Calculations on SnGe2Te6 [C2/c] with HSE06 yield a calculated Eg of 1.14 eV.
Calculations on CdMgGe2As4 [I-4] with HSE06 yield a calculated Eg of 1.06 eV.
With r2SCAN, we obtain for LaCsO2 [R-3m] a calculated Eg of 3.02 eV.
With HSE12, we obtain for Cd3HgSTe3 [P3m1] (on the lattice of HgZn3STe3) a calculated Eg of 1.08 eV.
Calculations on AgCsSiC [Ama2] with Hartree-Fock yield a calculated Eg of 6.70 eV.
With HSE06, we obtain for Heusler Co2FeGe [Fm-3m] (+1.6% uniaxial strain along [111]) a calculated Eg of 0.00 eV.
Calculations on Sr4Sb2O [I4mm] (-1% uniaxial strain along [001]) with HSE06 yield a calculated Eg of 1.51 eV.
With B1WC, we obtain for AgLaSrSe3 [Cmcm] a calculated Eg of 2.43 eV.
Calculations on Pd3Li2O4 [Immm] with r2SCAN yield a calculated Eg of 0.58 eV.
Calculations on Mo2VTa [C2/m] with optB88-vdW yield a calculated Eg of 0.00 eV.
With HSE03, we obtain for chalcopyrite CuBS2 a calculated Eg of 2.56 eV. Experimentally, it has a band gap of 3.61 eV (powder, UV-Vis diffuse reflectance).
Calculations on Mo2IrSi3 [P4/mmm] (+2% biaxial strain in the (110) plane) with HSE06 yield a calculated Eg of 0.00 eV.
Calculations on orthorhombic Sb2Se3 [Pnma] (-2% biaxial strain in the (010) plane) with PBEsol+D3(BJ) yield a calculated Eg of 0.80 eV. Experiment gives unstrained Sb2Se3 (orthorhombic, Pnma) a band gap of 1.2 eV (0 K, approximate).
With r2SCAN, we obtain for InSn2N [R3m] a calculated Eg of 0.00 eV.
Calculations on SnAuBa [P63/mmc] (+1.5% biaxial strain in the (11-20) plane) with HSEsol yield a calculated Eg of 0.00 eV.
Calculations on Al5P4As [Imm2] (at 2 GPa) with DD-r2SCANH yield a calculated Eg of 2.28 eV.